Computed values

## BaCaTi2O6 [Fm-3m], on the lattice of BaSrTi2O6
DFT (PBE) results
Poisson's ratio (Hill): 0.233
vL (polycrystal): 7.734 km s⁻¹
aggregate shear-wave velocity VS: 4.562 km s⁻¹
ΘD (elastic): 645.1 K

## cubic LiPt₇ [Fm-3m]
MACE-MPA-0 (machine-learned potential) results
formation energy: -0.25 eV per atom

## orthorhombic ordered CsPbBr₂.₅I₀.₅ [Cmmm], +0.8% biaxial strain in the (010) plane
DFT-LDA results
strain energy Es: 0.954 meV/atom
average of the two in-plane principal stresses (tension taken as positive): 0.473 GPa

## tetragonal MgY₂Fe₂ [P4/mbm]
DFT (PBE) results
largest atomic spin magnetic moment: 2.060 μB

## In3TeSeS [Cm], at 4.5 GPa
r2SCAN+D3(BJ) results
electron effective mass m*: 0.15 mₑ

## cubic Cs₂RbBiF₆ [Fm-3m]
AM05 results
reciprocal of the direction-averaged inverse hole effective mass: 1.642 mₑ

## cubic GaY₃N₄ [P-43m]
DFT (PBEsol) results
density: 5.065 g/cm³
mean nearest-neighbor separation: 2.112 Å
a-axis length: 5.049 Å
avg. NN distance at the Y site (4 neighbors): 2.241 Å

## alpha-GeSe, +2% biaxial strain in the (100) plane, other dimensions held
rVV10 results
mean nearest-neighbor separation: 2.613 Å
shortest Ge–neighbor distance in the first coordination shell: 2.613 Å
d_max from Ge to its first coordination shell: 2.661 Å

## α-ZnAl₂S₄, +1.6% uniaxial strain along [110], other dimensions held
DFT (PBE) results
calculated band gap Eg: 2.30 eV
measured: unstrained ZnAl2S4 (spinel, Fd-3m): band gap = 3.42 eV

## rhombohedral LiMnF₃ [R-3c]
MACE-MPA-0 (machine-learned potential) results
remark: not the ground state
energy per atom referenced to the Pccn structure: 10.07 meV/atom

## monoclinic MoSSe [Cm], -3.6% biaxial strain in the (100) plane, other dimensions held
PBE+D3(BJ) results
calculated band gap Eg: 0.76 eV
measured: MoSSe (P3m1): band gap = 1.96 eV (film, 1 layer, 13 K, scanning tunnelling spectroscopy)

## Ti2Ga [P63/mmc], at 2.5 GPa
DFT (PBE) results
density of electronic states g(E) within roughly 0.2 eV on either side of the Fermi level: 1.086 states/eV per atom

## InI, sheet, +1% uniaxial strain in its plane, at right angles to a shortest lattice vector, other dimensions held
DFT (PBE) results
strain energy Es: 0.054 meV/atom
2D uniaxial stress σ (positive in tension): 0.138 N/m

## cubic ordered Na₀.₅K₁.₅S [Fd-3m]
DFT (PBE) results
reciprocal of the direction-averaged inverse hole effective mass: 2.777 mₑ

## AlIn2GaO6 [P-6m2]
DFT (PBE) results
electron effective mass m*: 0.22 mₑ

## orthorhombic La₃Ru₈B₆ [Fmmm]
r2SCAN meta-GGA results
d_max from La to its first coordination shell: 3.686 Å